Calculated properties

Na4Sr2SiP4 (Cc)
functional: diffusion Monte Carlo on cohesion (with LDA's fixed nodes, against r²SCAN)
correction by diffusion Monte Carlo to the cohesive energy: -0.06 eV per atom

SrTiN2 (P4/nmm)
functional: AFQMC on cohesion (with the RPA's size correction)
cohesive energy by AFQMC: 5.46 eV per atom
share of the cohesive energy that comes from correlation: 51 %

Ba2V3O8(OH) (P2_1/m)
functional: r²SCAN+U
volume: 13.7 Å³/atom
expt.: volume = 13.62 Å³/atom (293 K, diffraction)

SrZnSn2 (Cmcm)
functional: r²SCAN
magnetic moment: 0.00 μB/atom

Sr3CaO4 (Pm-3m)
functional: derived from diffusion Monte Carlo on cohesion (with LDA's fixed nodes) and from the RPA on formation and cohesion (on r²SCAN's orbitals)
shortfall of the RPA's cohesive energy: 0.15 eV per atom

calcium ferrite-type CaAl2O4
functional: HSE
calculated least direct gap: 6.76 eV

lacroixite (NaAl(PO4)F)
functional: r²SCAN+rVV10
density: 3.36 g/cm³
energy above competing phases: -33 meV/atom
cohesive energy: 5.58 eV/atom
expt.: density = 3.29 g/cm³ (lacroixite, monoclinic)

Co4Ga3Ge (R3)
functional: r²SCAN+DMFT at 600 K with a fixed double counting, paramagnetic
paramagnet's gap by DMFT: 0.0 eV

MgV2O5 (Cmcm)
functional: HSE
formation energy: -2.71 eV/atom

CaBeO2 (P3_121)
functional: G₀W₀@r²SCAN
calculated excess of the least direct gap over the band gap by G0W0, before the exciton: 0.23 eV

RbNaS (P4/nmm)
functional: HSE
calculated least direct gap: 3.55 eV

Zn4BeS5 (I-4m2)
functional: r²SCAN+rVV10
density: 3.91 g/cm³
energy above competing phases: 21 meV/atom
cohesive energy: 3.61 eV/atom

FeCo5Ga4 (P4/mmm)
functional: r²SCAN
density: 8.98 g/cm³
energy above competing phases: 14 meV/atom
cohesive energy: 4.17 eV/atom
states at Fermi level: 0.26 per eV per atom

Zr3S (110) surface (P4_2/n)
functional: r²SCAN
work function: 3.13 eV

Cu3Ti3S8 (01-12) surface (R-3m)
functional: r²SCAN
surface energy: 0.44 J/m2

BaIn4Te7 (100) surface (Pmn2_1)
functional: r²SCAN
remark: perhaps lowered by a distortion
surface energy: 0.30 J/m2

Mg2ZnO3 (Imm2)
functional: r²SCAN+rVV10
bulk modulus: 135 GPa

Magnéli phase V5O9 (P-1)
functional: r²SCAN+U+rVV10
density: 4.71 g/cm³
energy above competing phases: 2 meV/atom
states at Fermi level: 0.14 per eV per atom

Zn2Sn2As3P (C2)
functional: r²SCAN+rVV10
volume: 24.3 Å³/atom

Y2V3O9 (P2_1)
functional: r²SCAN+U
density: 4.94 g/cm³
energy above competing phases: 108 meV/atom

CaTiAs2 (R-3m)
functional: the RPA on formation and cohesion (on r²SCAN's orbitals)
cohesive energy by the RPA: 3.99 eV per atom

Th2N2Te (I4/mmm)
functional: HSE
calculated band gap: 2.35 eV

Pd3Au2Bi (P-3m1)
functional: r²SCAN
calculated band gap: 0.00 eV

HZO (HfZrO4) (P2_1/c)
functional: r²SCAN
bulk modulus: 220 GPa